DFT results

Formula  Symmetry  Functional  Remark  Result  lab value
Nb4Ta  I4/m, No. 87  r2SCAN  metallic, and in good metals electrons carry most of the heat  K/μ 5.23; longitudinal acoustic velocity 4.72 km/s; sound velocity vT (shear mode) 1.84 km/s; Debye sound velocity vD 2.09 km/s; Debye temperature TD 237 K; lower limit of lattice thermal conductivity 0.68 W/m·K  Nb0.8Ta0.2 (alloy, Im-3m): Debye temperature = 257 K (calorimetric, low-temperature specific heat)
Ag2La2O2SSe  P4mm, No. 99  r2SCAN  -  G 37.0 GPa; Young's modulus E 95.7 GPa; Poisson ratio 0.29; ρ 6.79 g cm⁻³; incompressibility K 74.4 GPa; elastic anisotropy (universal index) 0.37  -
Mo14TaV  Cmmm, No. 65  r2SCAN  -  principal EFG component Vzz at the V site -0.58 ×10²¹ V/m²; EFG asymmetry parameter η at the V site 0.31; V quadrupolar coupling constant CQ (absolute value) 0.734 MHz; highest NQR transition frequency for V 0.156 MHz  -
MnNiO8Se2  P-3m1, No. 164  r2SCAN+U  -  density-of-states mass of conduction electrons 0.47 m_0; electron effective density of states (Nc) at 300 K 8.1e+18 cm⁻³; energy separation to the next conduction band of the same spin 0.52 eV; effective mass of holes 2.2 m_0; effective hole mass for density of states calculations 3.9 m_0; hole effective density of states (Nv) at 300 K 2e+20 cm⁻³  -
CuPt4  R-3m, No. 166  r2SCAN  -  mean atoms-in-molecules (AIM) basin volume for Pt 15.6 Å^3; mean atoms-in-molecules (AIM) basin volume for Cu 10.7 Å^3  -
Ba2Ge2NRu2  C2/m, No. 12  r2SCAN  -  real part of the relative permittivity at 633 nm 1.1; absorptive part ε2 of the complex permittivity for 633 nm light 12  -
HgS  Pmn2_1, No. 31  r2SCAN+rVV10 shifted to the HSE06 gap  -  refractive index in the long-wavelength limit 2.92; high-frequency relative permittivity 8.50; refractive index at 589 nm 3.34; Δn (long-wavelength limit) 0.258; Δn(589 nm) 0.459; energy at which direct absorption first reaches 1 per micrometre 1.50 eV  HgS (cinnabar, P3121): size of the birefringence = 0.347 (at 589 nm, mean value, natural mineral); HgS (red, hexagonal, P3121): refractive index = 3.2 (at 589 nm, higher of two listed values); HgS (β, cubic, F-43m): electronic permittivity = 11.3
Ta10Ga6N  P-31m  r2SCAN  -  G 121 GPa; Young's modulus E 304 GPa; Poisson ratio 0.26; ρ 13.9 g cm⁻³; incompressibility K 209 GPa; elastic anisotropy (universal index) 0.14  -
FeLi2O4Ti  Cc, No. 9  r2SCAN+U  -  distance between the nearest titanium and oxygen atoms 1.84 Å; distance between the nearest lithium and oxygen atoms 2.01 Å; distance between the nearest iron and oxygen atoms 2.04 Å  -
CoCrLi4O6  C2, No. 5  r2SCAN+U  -  net magnetic moment μ 0.25 Bohr magnetons per atom  -
Ga2PdPt2  R-3m, No. 166  r2SCAN  -  average Pd Bader charge -0.21 e; average Pt Bader charge -0.71 e; average Ga Bader charge 0.81 e  -
Cu5Au5Zn2  C2/m  r2SCAN  -  cell volume per atom 14.4 A^3/atom  -